{"compound": "Co1 Ni1 Si2 W8", "space_group": "P422", "system": "(001) plane strained biaxially by -1.5%", "method": "PBEsol", "density of states within about 0.4 eV of the Fermi energy [states/eV per atom]": 0.557, "ΔE vs. the undeformed cell [meV/atom]": 12.38, "average of the two in-plane principal stresses (tension taken as positive) [GPa]": -9.331}
{"compound": "Al5 As3 P2", "space_group": "R3m", "system": "(0001) plane strained biaxially by -0.5%", "method": "PBE", "frequency of the lowest Γ-point optical mode (negative values denote imaginary frequencies) [1/cm]": 54.49, "orientationally averaged electronic relative permittivity ε_r,∞": 8.908, "polarization-averaged long-wavelength refractive index": 2.985, "birefringence (n_e − n_o)": 0.006}
{"compound": "Fe4 Pb1 Si3", "space_group": "R3", "method": "PBEsol", "ρ [g/cc]": 8.502, "average nearest-neighbor distance ⟨d_NN⟩ [Å]": 2.333, "unit cell dimension a [Å]": 6.483, "cell parameter along the c axis [Å]": 8.288, "Pb-site bond length averaged over the 13 nearest neighbours [Å]": 2.738}
{"compound": "Al3 As2 Ga2 P3", "space_group": "Cm", "system": "-4.5% biaxial (100) strain at constant perpendicular cell length", "method": "GFN1-xTB (tight binding)", "ΔE vs. the undeformed cell [meV/atom]": 50.88, "average of the two in-plane principal stresses (tension taken as positive) [GPa]": -9.161}
{"compound": "Al1 Cu1 Pt1", "space_group": "P3m1", "system": "P = 9 GPa", "method": "rev-vdW-DF2", "density of states within about 0.2 eV of the Fermi energy [states/eV per atom]": 0.452, "⟨v_F⟩ [10⁵ m/s]": 6.925}
{"compound": "copper cobalt tin sulfide (Cu2CoSnS4)", "space_group": "Fmm2", "method": "SevenNet-0 (machine-learned potential)", "volume [Å^3/atom]": 19.7, "measured": "Cu2CoSnS4 (I-42m): volume = 19.63 Å³/atom (diffraction)"}
{"compound": "C2 Si1 Ti1", "space_group": "P6_3mc", "method": "SevenNet-l3i5 (machine-learned potential)", "heat of formation [eV/atom]": -0.13}
{"compound": "Ni2AlAs", "space_group": "Pmn21", "system": "+1.6% biaxial strain in the (001) plane", "method": "WC", "density of states within about 0.2 eV of the Fermi energy [states/eV per atom]": 0.322}
{"compound": "In4 S1 Se3", "space_group": "P3m1", "method": "GW (G0W0 from PBE)", "calculated minimum direct energy gap [eV]": 0.917}
{"compound": "Al2 Cu1", "space_group": "C2/m", "system": "+1% biaxial (001) strain at constant perpendicular cell length", "method": "r²SCAN", "average nearest-neighbor distance ⟨d_NN⟩ [Å]": 2.627, "minimum first-shell coordination distance d_min of Al [Å]": 2.615, "maximum distance from Al to its first-shell neighbors [Å]": 2.875}
{"compound": "Ga1 In3 Te4", "space_group": "P3m1", "method": "PBE+D3(BJ)", "ρ [g/cc]": 5.685, "average nearest-neighbor distance ⟨d_NN⟩ [Å]": 2.761, "unit cell dimension a [Å]": 4.261, "cell parameter along the c axis [Å]": 34.36, "Te-site bond length averaged over the 3 nearest neighbours [Å]": 2.819}
{"compound": "Ca1 Cl5 Ti1", "space_group": "C2/c", "method": "LDA", "calculated energy gap [eV]": 0.00}
{"compound": "PdPtS2", "space_group": "P-3m1", "method": "r²SCAN", "calculated energy gap [eV]": 0.00}
{"compound": "As1 B1 Ga1 Sb1", "space_group": "R3m", "method": "LDA", "ρ [g/cc]": 5.814, "average nearest-neighbor distance ⟨d_NN⟩ [Å]": 2.204, "unit cell dimension a [Å]": 3.807, "cell parameter along the c axis [Å]": 18.92, "B-site bond length averaged over the 4 nearest neighbours [Å]": 2.250}
{"compound": "Hg1 Mg1 S2", "space_group": "P3m1", "method": "PBEsol", "remark": "without LO-TO splitting", "ω_max(Γ) [1/cm]": 329}
{"compound": "Nb2CGa MAX phase", "space_group": "P63/mmc", "method": "PBEsol", "heat of formation [eV/atom]": -0.63}
{"compound": "Br2 O5 Ru2 Sr3", "space_group": "I4/mmm", "method": "LDA", "calculated energy gap [eV]": 0.00}
{"compound": "chromium sulfide bromide (CrSBr)", "system": "2D sheet", "method": "PBE", "remark": "doubtful", "effective mass of electrons [m_e]": 0.35}
{"compound": "Zr3Te2S", "space_group": "R32", "system": "+0.8% biaxial strain in the (0001) plane", "method": "PBE", "volume [Å^3/atom]": 22.3}
{"compound": "CdZnO2", "space_group": "P-4m2", "method": "r²SCAN+rVV10", "calculated energy gap [eV]": 0.32}
{"compound": "CuPtNiGa", "space_group": "F-43m", "method": "revPBE", "density of states within about 0.2 eV of the Fermi energy [states/eV per atom]": 0.543, "⟨v_F⟩ [10⁵ m/s]": 5.311}
{"compound": "pyrophanite (manganese titanate)", "space_group": "R-3", "method": "rSCAN", "magnetization M [μB/atom]": 0.00}
{"compound": "Eu1 F6 O4 Zr3", "space_group": "Fm-3m", "method": "PBE+U", "heat of formation [eV/atom]": -4.04}
{"compound": "Hf1 S6 Sn1 Zr1", "system": "2D sheet, under an in-plane biaxial strain of +1.2%", "method": "PBE", "ΔE vs. the undeformed cell [meV/atom]": 2.709, "mean in-plane 2D stress (positive = tensile) [N/m]": 0.957}
{"compound": "cadmium telluride (CdTe)", "system": "uniaxial ε_[111] = +1%, ε_⊥ = 0", "method": "PET-OMAD-S+D3(BJ) (machine-learned potential)", "ΔE vs. the undeformed cell [meV/atom]": 0.700, "axial stress under uniaxial loading (tensile positive) [GPa]": 0.668}
{"compound": "NiSi2", "space_group": "Fm-3m", "system": "+3% uniaxial strain along [001]", "method": "r²SCAN", "remark": "without LO-TO splitting", "ω_max(Γ) [1/cm]": 344}
{"compound": "HfSi2C3", "space_group": "P3m1", "method": "SevenNet-0 (machine-learned potential)", "volume [Å^3/atom]": 12.1}
{"compound": "Al3 N7 Sc4", "space_group": "R3m", "method": "PBEsol", "calculated energy gap [eV]": 0.22}
{"compound": "Ga1 In1 Te2", "space_group": "I222", "method": "rSCAN", "remark": "doubtful: it includes the strain energy of another functional's geometry", "heat of formation [eV/atom]": -0.30}
{"compound": "Co3 Ge1 Ir1 Si3", "space_group": "R3", "system": "P = 3 GPa", "method": "PBEsol", "relative volume variation [%]": -1.224}
{"compound": "TiSnSe4", "space_group": "Cmmm", "method": "r²SCAN", "volume [Å^3/atom]": 25.2}
{"compound": "calcium chloride (CaCl2)", "system": "2D sheet, under an in-plane biaxial strain of +2.4%", "method": "LDA", "CBM depth below vacuum [eV]": 2.66}